First-principles data

CuAg$_{2}$Al intermetallic (I4/mmm), in the unit cell of CuAg$_{2}$In / PET-MAD-S 1.6 (machine-learned potential) (remark: without LO-TO splitting) / highest Γ-point phonon frequency: 183 cm^-1
barium arsenide BaAs (P$\bar{6}$2m) / PET-OMat-S (machine-learned potential) (remark: without LO-TO splitting) / highest Γ-point phonon frequency: 225 cm^-1
lead tin oxide Pb$_{3}$SnO$_{6}$ (R$\bar{3}$), +2% strain along the [11$\bar{2}$0] axis, no transverse cell relaxation / GGA-PBEsol (remark: without LO-TO splitting) / highest Γ-point phonon frequency: 611 cm^-1
In2GaAlSb4 (R3m) / GGA-PBEsol (remark: without LO-TO splitting) / highest Γ-point phonon frequency: 309 cm^-1
chalcopyrite CuGaS$_{2}$ (I$\bar{4}$2d) / LDA (remark: without LO-TO splitting) / highest Γ-point phonon frequency: 369 cm^-1 [observed: highest zone-centre phonon 372 cm⁻¹ (chalcopyrite, Raman spectroscopy)]
HfTi$_{2}$V$_{6}$Mn$_{3}$ intermetallic (Immm), biaxially strained by -1.2% in the (001) plane / GGA-PBEsol (remark: without LO-TO splitting) / highest Γ-point phonon frequency: 308 cm^-1
L12 Pt$_{3}$V, uniaxial strain ∥ [001]: -3% / HSE (remark: without LO-TO splitting) / highest Γ-point phonon frequency: 213 cm^-1
PtAg3 (Pm-3m) / vdW-DF2 (remark: without LO-TO splitting) / highest Γ-point phonon frequency: 160 cm^-1